DFT results

21R-SiC (R3m) | DD-r²SCANH | computed largest gap near E$_F$ 3.145 eV | computed energy gap between occupied and unoccupied states 3.145 eV [experiment: band gap 2.86 eV (21R, 4.2 K, indirect, exciton gap (exciton binding energy not added))]
Hf2TiSiC4 (P3m1), V substituting for Ti, 1 in 4 | DFT (LDA) | computed largest gap near E$_F$ 0.741 eV | computed energy gap between occupied and unoccupied states 0.000 eV
K$_2$H$_4$CdCr$_2$O$_{10}$ (P$\bar{1}$, no. 2), cesium at the potassium position (CsK), doped with 25% cesium | revTPSS | computed largest gap near E$_F$ 2.953 eV | computed energy gap between occupied and unoccupied states 2.953 eV
Y$_2$Se$_2$Te (Immm, no. 71) | MVS | computed largest gap near E$_F$ 2.158 eV | computed energy gap between occupied and unoccupied states 2.158 eV
Mg$_2$Pb$_5$Se$_7$ (P$\bar{1}$, no. 2), neutral selenium vacancy (VSe) (site 1 of 4), 28 atoms per supercell | hybrid DFT (HSE06) | computed largest gap near E$_F$ 0.749 eV | computed energy gap between occupied and unoccupied states 0.749 eV
Mn$_2$SnS$_4$ (Cmmm, no. 65), bromine at the sulfur position (BrS) (5-fold site), substitution level 1/16 | hybrid DFT (HSE06) | computed largest gap near E$_F$ 1.215 eV | computed energy gap between occupied and unoccupied states 0.000 eV
BaCa$_2$MgSi$_2$O$_8$ (P$\bar{3}$, no. 147) | DD-RSH-CAM | computed largest gap near E$_F$ 8.916 eV | computed energy gap between occupied and unoccupied states 8.916 eV
ZrSiO4 (I41/amd), Li substituting for Zr, 1 in 6 | hybrid DFT (HSE06) | computed largest gap near E$_F$ 5.097 eV | computed energy gap between occupied and unoccupied states 0.000 eV | cell spin magnetic moment 3 Bohr magnetons | maximum atom-resolved spin moment 0.385 Bohr magnetons [experiment: undoped ZrSiO4 (I41/amd): band gap 7.1 eV (estimate from synchrotron-excited luminescence spectra)]
SnS2 (Fd-3m), Au substituting for Sn, 25% Au | hybrid DFT (HSE06) | computed largest gap near E$_F$ 0.573 eV | computed energy gap between occupied and unoccupied states 0.000 eV [experiment: undoped SnS2 (P-3m1): band gap 2.28 eV (single crystal, XPS and inverse photoemission)]
enargite-type Cu$_3$PS$_4$ | M08-HX | computed largest gap near E$_F$ 4.852 eV | computed energy gap between occupied and unoccupied states 4.852 eV
Mg$_2$HgZnTe$_4$ (P3m1, no. 156), neutral zinc vacancy (VZn), 32 atoms per supercell | DFT (PBEsol) | computed largest gap near E$_F$ 0.685 eV | computed energy gap between occupied and unoccupied states 0.000 eV
Mg2CdHgSe4 (P3m1), In substituting for Cd, 1 in 4 | DFT (r2SCAN) | computed largest gap near E$_F$ 0.746 eV | computed energy gap between occupied and unoccupied states 0.000 eV
Mo3VTe8 (P-6m2), Se substituting for Te (site 3 of 4), 1 in 24 | hybrid DFT (HSE06) | computed largest gap near E$_F$ 0.456 eV | computed energy gap between occupied and unoccupied states 0.456 eV | cell spin magnetic moment 3 Bohr magnetons | maximum atom-resolved spin moment 1.482 Bohr magnetons
Mo$_4$Se$_5$Te$_3$ (P1, no. 1) | rVV10 (remark: doubtful: it relaxed to a cell whose proportions differ from the given one's by over 8%) | computed largest gap near E$_F$ 0.647 eV | computed energy gap between occupied and unoccupied states 0.647 eV
Cs$_2$AuBi (Cmcm, no. 63), neutral bismuth-on-gold antisite defect (BiAu), 32 atoms per supercell | TPSSh | computed largest gap near E$_F$ 0.973 eV | computed energy gap between occupied and unoccupied states 0.973 eV
Ba$_3$Sb$_2$P (P$\bar{6}$2m, no. 189), neutral phosphorus interstitial (P$_\text{i}$), 36 atoms per supercell | hybrid DFT (HSE06) | computed largest gap near E$_F$ 0.546 eV | computed energy gap between occupied and unoccupied states 0.000 eV
Ag$_2$CdSiS$_3$Se (Cm, no. 8), antimony at the selenium position (SbSe), substitution level 1/4 | HISS | computed largest gap near E$_F$ 1.091 eV | computed energy gap between occupied and unoccupied states 1.091 eV | cell spin magnetic moment 1 Bohr magnetons | maximum atom-resolved spin moment 0.286 Bohr magnetons
YAgS$_2$ (P2/m, no. 10), mercury at the silver position (HgAg), substitution level 1/8 | hybrid DFT (HSE06) (remark: doubtful: the run may have ended in a false, metastable or unconverged electronic or spin state) | computed largest gap near E$_F$ 1.499 eV | computed energy gap between occupied and unoccupied states 0.000 eV | cell spin magnetic moment 0.000 Bohr magnetons | maximum atom-resolved spin moment 0.000 Bohr magnetons
Sr$_3$Sn$_2$O$_7$ (Cmcm, no. 63), silicon at the tin position (SiSn), doped with 25% silicon | DFT (PBEsol) | computed largest gap near E$_F$ 2.395 eV | computed energy gap between occupied and unoccupied states 2.395 eV
Ga$_3$AlPSb$_3$ (Pmm2, no. 25) | hybrid DFT (HSE06) | computed largest gap near E$_F$ 0.814 eV | computed energy gap between occupied and unoccupied states 0.814 eV
Cs$_2$MoF$_5$ (P4/mmm, no. 123), neutral fluorine vacancy (VF) (6-fold site), 32 atoms per supercell | hybrid DFT (HSE06) (remark: doubtful) | computed largest gap near E$_F$ 2.043 eV
FrYO$_2$ (P6$_3$/mmc, no. 194), neutral oxygen interstitial (O$_\text{i}$), 32 atoms per supercell | hybrid DFT (HSE06) | computed largest gap near E$_F$ 1.995 eV | computed energy gap between occupied and unoccupied states 1.560 eV | cell spin magnetic moment 2 Bohr magnetons | maximum atom-resolved spin moment 1.056 Bohr magnetons
MgBiO$_3$ (R3, no. 146), sodium at the magnesium position (NaMg) (site 2 of 2), substitution level 1/8 | DD-r²SCANH (remark: doubtful) | computed largest gap near E$_F$ 1.653 eV
ScInAl$_2$N$_4$ (P3m1, no. 156), neutral nitrogen vacancy (VN) (next to 3 Al and 1 In), 32 atoms per supercell | HSEsol (remark: doubtful) | computed largest gap near E$_F$ 2.125 eV | cell spin magnetic moment 0.500 Bohr magnetons | maximum atom-resolved spin moment 0.034 Bohr magnetons
LiGaSi$_2$O$_6$ clinopyroxene (C2/c, no. 15), antimony at the silicon position (SbSi), substitution level 1/8 | PBEsol+D3(BJ) | computed largest gap near E$_F$ 1.818 eV | computed energy gap between occupied and unoccupied states 0.363 eV
In7P3As4 (Imm2) | hybrid DFT (HSE06) | computed largest gap near E$_F$ 0.757 eV | computed energy gap between occupied and unoccupied states 0.757 eV
PbCl$_2$ (Fm$\bar{3}$m, no. 225), neutral lead interstitial (Pb$_\text{i}$), 24 atoms per supercell | MS0 | computed largest gap near E$_F$ 1.785 eV | computed energy gap between occupied and unoccupied states 0.894 eV [experiment: undoped PbCl2 (orthorhombic, Pnma): band gap 4.86 eV (5 K, from n=1 and n=2 excitons, assumed hydrogenic, exciton series)]
B-type Y$_2$O$_3$ | hybrid DFT (HSE06) | computed largest gap near E$_F$ 5.630 eV | computed energy gap between occupied and unoccupied states 5.630 eV [experiment: Y2O3 (cubic, Ia-3): band gap 5.6 eV]
PbSnS2 (P-1), Au substituting for Sn, 1 in 8 | hybrid DFT (HSE06) (remark: doubtful: the cells may differ in a second way, such as a distortion that only some of them made, so their differences needn't come from the stated change) | computed largest gap near E$_F$ 0.813 eV [experiment: undoped PbSnS2 (Pnma): optical gap 1.05 eV]
cubic double perovskite Sr$_2$AlTaO$_6$ | DFT (r2SCAN) | computed largest gap near E$_F$ 4.184 eV | computed energy gap between occupied and unoccupied states 4.184 eV
tetragonal PbTiO$_3$, arsenic at the titanium position (AsTi), substitution level 1/8 | hybrid DFT (HSE06) (remark: doubtful) | computed largest gap near E$_F$ 1.445 eV
MgS$_2$O$_7$ (P$\bar{1}$, no. 2) | HISS | computed largest gap near E$_F$ 9.277 eV | computed energy gap between occupied and unoccupied states 9.277 eV